Within PBEsol+DMFT, MgLaNi<sub>2</sub>Ga<sub>2</sub> (space group P-3m1) is found to have a largest persistent d-electron local moment in the paramagnet of 0.054 Bohr magnetons, a largest instantaneous d-electron local moment of 0.967 Bohr magnetons and a quasiparticle mass enhancement factor m*/m<sub>b</sub> of 1.147.
Within LAK, BaPtGe<sub>3</sub> (space group I4mm) is found to have a density of states within about 0.2 eV of the Fermi energy of 0.338 states/eV per atom.
NaInMoF6 (space group P312) (on the lattice of NaInTiF6) was studied in PBEsol, where its nearest-neighbor distance averaged over all atoms equals 2.072 Å and its ⟨d⟩ from the Mo site to its 6 NNs equals 1.960 Å.
In experiments on unstrained U3Si (I4/mcm), the volume is 19.77 Å³/atom (diffraction). Within r2SCAN, tetragonal U<sub>3</sub>Si ((100) in-plane biaxial strain of +1.2%) is found to have a volume of 19.2 Å^3/atom.